LaCoPb6 (space group P4/mmm) was studied in HSE06 (remark: without LO-TO splitting), where its highest phonon wavenumber at q = 0 (without LO–TO splitting) equals 128 1/cm.
Within MACE-MPA-0 (machine-learned potential), Ti3PdPt2Si3 (space group P3m1) (remark: without LO-TO splitting) is found to have a highest phonon wavenumber at q = 0 (without LO–TO splitting) of 277 1/cm.
Sr2InBi5 (space group I4/mmm) was studied in vdW-DF2 (remark: without LO-TO splitting), where its highest phonon wavenumber at q = 0 (without LO–TO splitting) equals 95 1/cm.
FeNi4Zn2Sn (space group P4/mmm) was studied in MACE-MPA-0 (machine-learned potential) (remark: not the ground state; doubtful: it relaxed to a cell whose proportions differ from the given one's by over 8%; without LO-TO splitting), where its highest phonon wavenumber at q = 0 (without LO–TO splitting) equals 228 1/cm.
Within MACE-MPA-0 (machine-learned potential), IrAgCu2Co4 (space group P3m1) (remark: without LO-TO splitting) is found to have a highest phonon wavenumber at q = 0 (without LO–TO splitting) of 269 1/cm.
CdHg4SeTe4 (space group Imm2) was studied in Stillinger-Weber (force field) (remark: without LO-TO splitting), where its highest phonon wavenumber at q = 0 (without LO–TO splitting) equals 227 1/cm.
CsLi3Ta4S12 (space group Im-3) was studied in PBEsol (remark: without LO-TO splitting), where its highest phonon wavenumber at q = 0 (without LO–TO splitting) equals 433 1/cm.
PbWO4 (space group I4_1/amd) was studied in PBEsol (remark: without LO-TO splitting), where its highest phonon wavenumber at q = 0 (without LO–TO splitting) equals 935 1/cm. In the lab, PbWO4 (scheelite, I41/a) shows a highest zone-centre phonon of 906 cm⁻¹ (300 K, Raman scattering).
LaGaH4F2 (space group I4/mmm) was studied in SevenNet-0 (machine-learned potential) (remark: without LO-TO splitting), where its highest phonon wavenumber at q = 0 (without LO–TO splitting) equals 1996 1/cm.
C15H10O2 (space group P-1) (at 2 GPa) was studied in rVV10 (remark: doubtful: the cell isn't fully relaxed; without LO-TO splitting), where its highest phonon wavenumber at q = 0 (without LO–TO splitting) equals 3166 1/cm.
CuHSe (space group Ama2) was studied in PBEsol (remark: without LO-TO splitting), where its highest phonon wavenumber at q = 0 (without LO–TO splitting) equals 2116 1/cm.
Within PET-MAD-S 1.6 (machine-learned potential), V5Pt3 (space group P-4m2) (remark: without LO-TO splitting) is found to have a highest phonon wavenumber at q = 0 (without LO–TO splitting) of 313 1/cm.
Within HSE06, Pt2Ga (space group P63/mmc) (remark: without LO-TO splitting) is found to have a highest phonon wavenumber at q = 0 (without LO–TO splitting) of 224 1/cm.
Within PBEsol+D3(BJ), CS2 (space group Pnma) (at 0.5 GPa) (remark: without LO-TO splitting) is found to have a highest phonon wavenumber at q = 0 (without LO–TO splitting) of 1534 1/cm. In the lab, CS2 (Cmce) at ambient pressure shows a highest zone-centre phonon of 1530 cm⁻¹ (ATR infrared).
Within PET-OMat-S (machine-learned potential), TiMn2Ga5 (space group I4/mmm) (remark: without LO-TO splitting) is found to have a highest phonon wavenumber at q = 0 (without LO–TO splitting) of 252 1/cm.
Within HSE06, CoPtPd2 (space group Pmmm) (remark: without LO-TO splitting) is found to have a highest phonon wavenumber at q = 0 (without LO–TO splitting) of 209 1/cm.